r2SCAN gives Pd2BaP2 (P4/mmm) a computed band gap of 0.00 eV.

r2SCAN+U+rVV10 predicts that CoAgF6 (P-1) has a bulk modulus of 38 GPa.

r2SCAN gives CaCu3Pt4O12 (Im-3) a net magnetic moment of 0.00 μB/atom.

r2SCAN+U gives the (010) facet of Mn4O9P2 (P2_1/c) a surface energy of 0.68 J/m2.

r2SCAN+rVV10 gives SrBaO2 (R-3m) a net magnetic moment of 0.00 μB/atom.

r2SCAN predicts that ZnAlPSe (R3m) has a net magnetic moment of 0.00 μB/atom.

HSE06 predicts that L-Mg2NF has a computed least direct gap of 3.67 eV.

G0W0@r2SCAN (with r2SCAN's spin-orbit coupling added) gives SrZrP2O8 (P-1) a computed least direct gap by G0W0 with spin-orbit coupling of 7.54 eV and a computed excess of the least direct gap over the band gap by G0W0 with spin-orbit coupling of 0.08 eV.

HSE06 gives AgLiF4 (C2/c) a computed least direct gap of 3.52 eV.

AFQMC on cohesion (against r2SCAN) gives SrBa5O6 (C2/m) a correction by AFQMC to the cohesive energy of -0.09 eV per atom.

r2SCAN predicts that the (110) facet of Ti3HfAs2 (I4mm) has a surface energy of 1.76 J/m2.

r2SCAN+U gives VTiLiO4 (P4_322) a net magnetic moment of 0.00 μB/atom.

r2SCAN predicts that spinel Cu2GeO4 (I4_1/amd) has a tensile strain at the peak stress of 112 % and an ideal tensile strength along c of 26.3 GPa.

r2SCAN predicts that wurtzite-derived zinc silicon nitride has a shear modulus of 127 GPa and a Young's modulus of 318 GPa.

HSE06 predicts that Ba4AsBr5 (Immm) has a computed least direct gap of 2.24 eV.

r2SCAN predicts that VSnCu12As2S16 (I-42m) has a formation energy of -0.40 eV/atom.

r2SCAN+D4 predicts that BiAu2 (Fd-3m) has a volume of 21.3 Å³/atom. Measurements on BiAu2 (Fd-3m) find a volume of 20.87 Å³/atom (diffraction).

r2SCAN gives MgCu2SiTeSe3 (Cm) a density of 4.85 g/cm³, an energy above competing phases of 49 meV/atom and a cohesive energy of 3.56 eV/atom.

r2SCAN gives Mn2Co3Si (P-3m1) a net magnetic moment of 1.50 μB/atom.

r2SCAN+rVV10 predicts that Cd3MgS4 (P-43m) has a formation energy of -1.00 eV/atom.

r2SCAN predicts that the (0001) facet of HfSc4N4 (R-3m) has a work function of 4.52 eV.

G0W0 with spin-orbit coupling predicts that TlNa3F6 (P2_1/c) has a computed band gap of 7.59 eV.

r2SCAN gives RbIO4 (rubidium metaperiodate) (I4_1/a) a density of 4.02 g/cm³, an energy above competing phases of 93 meV/atom and a cohesive energy of 2.98 eV/atom. When it is measured, the density is 3.918 g/cm³ (289 K).

r2SCAN+U gives h-ferrosoferric oxide (Cmcm) a density of 5.56 g/cm³ and an energy above competing phases of 91 meV/atom. Experiment gives Fe3O4 (cubic, Fd-3m) a density of 5180 kg/m³ (293 K).

r2SCAN+rVV10 predicts that Cd3HgTe4 (P-43m) has a shear modulus of 13 GPa and a Young's modulus of 37 GPa.

HSE06 predicts that CuSrTeF (P4/nmm) has a computed least direct gap of 2.54 eV and a computed band gap with spin-orbit coupling of 2.33 eV.

r2SCAN+rVV10 gives NbTaTe4 (P1) a shear modulus of 26 GPa and a Young's modulus of 64 GPa.

HSE06 predicts that Ruddlesden-Popper Ba2ZrO4 (I4/mmm) has a volume of 16.8 Å³/atom. Experimentally, it has a volume of 17.16 Å³/atom (diffraction).

HSE06 predicts that rhombohedral BiFeO3 (R3c) has a volume of 12.6 Å³/atom. In the lab, it shows a volume of 12.46 Å³/atom (298 K, diffraction).

r2SCAN+rVV10 predicts that Na4KCl5 (R-3m) has a density of 2.23 g/cm³, an energy above competing phases of 12 meV/atom and a cohesive energy of 3.36 eV/atom.

r2SCAN predicts that AlVMn2 (Fm-3m) has a formation energy of -0.36 eV/atom.

r2SCAN predicts that CrVS3 (P21/m) has a volume of 17.4 Å³/atom.